MgCd2ZnTe4 in R3m, rhombohedral, -1.5% (0001) biaxial strain / r²SCAN / lattice parameter along the a axis 4.469 Å / c-axis length 90.33 Å / mass density 5.260 g/cm³ / mean nearest-neighbour distance 2.742 Å / minimum first-shell coordination distance d_min of Cd 2.795 Å / largest Cd–ligand distance in the first coordination shell 2.829 Å
bismuth telluride in R-3m, rhombohedral / r²SCAN / lattice parameter along the a axis 4.439 Å / c-axis length 29.57 Å / mass density 7.904 g/cm³ / mean nearest-neighbour distance 3.145 Å / minimum first-shell coordination distance d_min of Bi 3.113 Å / largest Bi–ligand distance in the first coordination shell 3.413 Å [experiment: a = 4.394, c = 30.547 Å (powder XRD), density = 7.86 g/cm³ (trigonal)]
15R-zinc sulfide / r²SCAN / lattice parameter along the a axis 3.807 Å / c-axis length 46.82 Å / mass density 4.129 g/cm³ / mean nearest-neighbour distance 2.334 Å [experiment: a = 3.82, c = 46.8 Å (15R, hexagonal axes); ZnS (phase not stated): density = 4.09 g/cm³ (Irtran 2)]
MnPd3Ag4 in Immm, orthorhombic, ferromagnetic configuration / r²SCAN / lattice parameter along the a axis 3.920 Å / b 4.089 Å / c-axis length 16.05 Å / mass density 10.40 g/cm³ / mean nearest-neighbour distance 2.781 Å
V3Mo2Cr4 in P-3m1, trigonal / r²SCAN / lattice parameter along the a axis 4.171 Å / c-axis length 7.688 Å / mass density 7.923 g/cm³ / mean nearest-neighbour distance 2.517 Å / minimum first-shell coordination distance d_min of Cr 2.471 Å / largest Cr–ligand distance in the first coordination shell 2.609 Å
BaCu2O3 in Cmmm, orthorhombic, -0.5% (001) biaxial strain / r²SCAN / lattice parameter along the a axis 3.961 Å / b 11.53 Å / c-axis length 3.906 Å / mass density 5.816 g/cm³ / mean nearest-neighbour distance 2.029 Å / minimum first-shell coordination distance d_min of Ba 2.782 Å
Al3BN2P2 in P3m1, trigonal / r²SCAN / lattice parameter along the a axis 3.296 Å / c-axis length 11.13 Å / mass density 2.881 g/cm³ / mean nearest-neighbour distance 1.897 Å
C5H8F4N2O in C2/c, monoclinic / r²SCAN+rVV10 / lattice parameter along the a axis 10.02 Å / b 10.47 Å / c-axis length 6.723 Å / mass density 1.848 g/cm³ / mean nearest-neighbour distance 1.229 Å / lattice angle β of the conventional cell 106.3 deg [experiment: a = 10.33, b = 10.607, c = 6.864 Å (93 K, on the paper's own axes)]
Rh2Ni3 in I4/mmm, tetragonal / GGA-PBEsol / lattice parameter along the a axis 2.601 Å / mass density 10.83 g/cm³ / mean nearest-neighbour distance 2.505 Å
GeSeTe in Immm, orthorhombic, at 4.5 GPa / r²SCAN+D3(BJ) / lattice parameter along the a axis 3.643 Å / b 7.380 Å / c-axis length 11.97 Å / mass density 5.764 g/cm³ / mean nearest-neighbour distance 2.445 Å / minimum first-shell coordination distance d_min of Te 2.569 Å [experiment: GeSeTe (α) at ambient pressure: density = 5.6 g/cm³]
Ba3Ag3AuIn2 in Cm, monoclinic, +0.5% (100) biaxial strain / r²SCAN / lattice parameter along the a axis 12.15 Å / b 5.008 Å / c-axis length 9.635 Å / mass density 7.049 g/cm³ / mean nearest-neighbour distance 3.049 Å / minimum first-shell coordination distance d_min of Ag 2.831 Å
FeCo3Pd in P-1, triclinic, under uniaxial strain of +0.5% in the [010] direction / GGA-PBEsol / lattice parameter along the a axis 5.674 Å / b 6.696 Å / c-axis length 6.728 Å / mass density 9.739 g/cm³ / mean nearest-neighbour distance 2.456 Å / minimum first-shell coordination distance d_min of Fe 2.430 Å
Ge3Cl8 in F-43c, cubic, at 4 GPa / r²SCAN+D3(BJ) / lattice parameter along the a axis 16.20 Å / mass density 3.134 g/cm³ / mean nearest-neighbour distance 2.120 Å / minimum first-shell coordination distance d_min of Ge 2.092 Å / largest Ge–ligand distance in the first coordination shell 2.376 Å / dilatation ΔV/V -18.92 %
W3Mo2 in Fmmm, orthorhombic / r²SCAN / lattice parameter along the a axis 3.164 Å / b 4.491 Å / c-axis length 22.34 Å / mass density 15.56 g/cm³ / mean nearest-neighbour distance 2.736 Å / minimum first-shell coordination distance d_min of W 2.735 Å
NbW3S2Se6 in P-6m2 / rev-vdW-DF2 / lattice parameter along the a axis 3.301 Å / c-axis length 25.75 Å / mass density 8.082 g/cm³ / mean nearest-neighbour distance 2.519 Å
C12H8AgN5O3 in C2, monoclinic, at 1 GPa / r²SCAN+D3(BJ) / lattice parameter along the a axis 26.82 Å / b 6.285 Å / c-axis length 3.474 Å / mass density 2.154 g/cm³ / mean nearest-neighbour distance 1.193 Å / minimum first-shell coordination distance d_min of H 1.079 Å
In4Ga2P5As in P3m1, trigonal, under uniaxial strain of +3% in the [1-100] direction / HSE / lattice parameter along the a axis 4.174 Å / c-axis length 20.00 Å / mass density 4.655 g/cm³ / mean nearest-neighbour distance 2.482 Å / minimum first-shell coordination distance d_min of Ga 2.366 Å / largest Ga–ligand distance in the first coordination shell 2.520 Å
CrFeCo4Al2 in R-3m, rhombohedral / r²SCAN / lattice parameter along the a axis 4.005 Å / c-axis length 19.60 Å / mass density 7.272 g/cm³ / mean nearest-neighbour distance 2.441 Å
ZrIn2Ga in I4/mmm, tetragonal / r²SCAN / lattice parameter along the a axis 4.107 Å / c-axis length 9.782 Å / mass density 7.862 g/cm³ / mean nearest-neighbour distance 2.904 Å
SrZrO3 in Pnma, +2% biaxial strain in the (100) plane / HSE / lattice parameter along the a axis 5.740 Å / b 8.355 Å / c-axis length 5.894 Å / mass density 5.330 g/cm³ / mean nearest-neighbour distance 2.197 Å / minimum first-shell coordination distance d_min of Sr 2.571 Å [experiment: SrZrO3 (Pnma): a = 5.804, b = 8.213, c = 5.808 Å (powder X-ray diffraction, on the paper's own axes); unstrained SrZrO3 (Pnma): density = 5.48 g/cm³]
HfFeAl5 in P4/mmm, tetragonal, at 10 GPa / r²SCAN / lattice parameter along the a axis 3.983 Å / c-axis length 6.509 Å / mass density 5.938 g/cm³ / mean nearest-neighbour distance 2.488 Å / minimum first-shell coordination distance d_min of Fe 2.356 Å / largest Fe–ligand distance in the first coordination shell 2.356 Å
Y4N2STeSe in P1, triclinic / HSE / lattice parameter along the a axis 13.52 Å / b 3.952 Å / c-axis length 10.28 Å / mass density 4.989 g/cm³ / mean nearest-neighbour distance 2.404 Å
C20H10N4O2 in P-1, triclinic, at 3 GPa / r²SCAN+D3(BJ) / lattice parameter along the a axis 3.468 Å / b 6.356 Å / c-axis length 14.37 Å / mass density 1.794 g/cm³ / mean nearest-neighbour distance 1.168 Å / minimum first-shell coordination distance d_min of H 1.031 Å
Rh3IrAl4 in P4/mmm, tetragonal, -2% (110) biaxial strain / r²SCAN / lattice parameter along the a axis 2.972 Å / c-axis length 11.70 Å / mass density 9.786 g/cm³ / mean nearest-neighbour distance 2.527 Å / minimum first-shell coordination distance d_min of Al 2.523 Å / largest Al–ligand distance in the first coordination shell 2.604 Å